Computed values

| Compound | Space group | System | Functional | Remark | Result | observed |
|---|---|---|---|---|---|---|
| Mn2BaSb2 | I4/mmm, #139 | (101) slab, 4.2 Å film | DFT-PBE | not the ground state | work function φ 3.80 eV | - |
| antifluorite Li2Se | - | - | HSE06@PBE | - | calculated direct gap E_g,dir 4.352 eV | - |
| InN | F-43m | - | revPBE | doubtful | Hill-averaged shear modulus G_H 45.27 GPa; VRH-averaged elastic modulus E 119.2 GPa; C11 141.1 GPa; C12 92.05 GPa; C44 68.19 GPa; polycrystalline Poisson's ratio ν (Hill average) 0.317 | - |
| Al2In2P3As | Pmm2, #25 | - | DFT-PBE | - | Hill-averaged shear modulus G_H 36.36 GPa; VRH-averaged elastic modulus E 92.37 GPa | - |
| GaAlNAs | P3m1 | (11-20) surface, 3.6 Å film | DFT-PBEsol | - | ionisation energy 5.52 eV | - |
| Fe2AsCl | P4mm, #99 | - | SCAN | - | DOS near E_F (about ±0.4 eV) 0.500 states/eV per atom; spin polarisation near the Fermi level -9.07 %; largest on-site spin moment 2.637 μ_B | - |
| FeNiB2 | Pmn21 | (010) surface, 15.3 Å film | DFT (LDA) | doubtful: it includes the strain energy of another functional's geometry | surface energy σ 3.00 J/m2 | - |
| ZrN | P6_3/mmc, #194 | (10-10) slab, 11.0 Å film | DFT-PBEsol | - | surface energy σ 2.37 J/m2 | - |
| Al4NiCoRu2 | Cmmm, #65 | - | DFT (LDA) | - | DOS near E_F (about ±0.4 eV) 0.515 states/eV per atom | - |
| AlGa2In2P5 | R3m, #160 | - | PET-OMAD-S (machine-learned potential) | - | formation energy -0.32 eV per atom | - |
| SiGeN2O | P21 | As substituting for O, 16.7% As | DFT-r2SCAN | - | unit-cell edge length a 5.484 angstrom; b-axis lattice constant 4.971 angstrom; lattice parameter c 5.501 angstrom; average bond length at the dopant site (2 nearest neighbors) 2.321 angstrom; relative variation of the volume per atom 2.948 % | - |
| 6R-TaSe2 | - | - | PBE+D3(BJ) | - | mean atomic volume 20.9 Å³ per atom | TaSe2 (P63/mmc): volume 21.58 Å³/atom (diffraction) |
| Cd2SSe | P3m1 | neutral Cd vacancy (next to 4 S), 32-atom cell | DFT-PBEsol | doubtful: the moment doesn't fit the electron count, so bands are partly filled on this k-mesh | total magnetic moment per cell 0.597 μ_B; largest on-site spin moment 0.062 μ_B | - |
| In5BN4P2 | P3m1, #156 | - | DFT (LDA) | - | calculated energy separation between the highest filled and lowest empty states 0.000 eV | - |
| cubic BAs | - | (110) slab, 11.8 Å film | DFT-PBEsol | - | electron affinity χ 5.05 eV | - |
| TlAlPAs | P3m1 | (11-20) surface, 8.2 Å film | PBE+D3 | doubtful: it includes the strain energy of another functional's geometry | surface energy σ 0.49 J/m2 | - |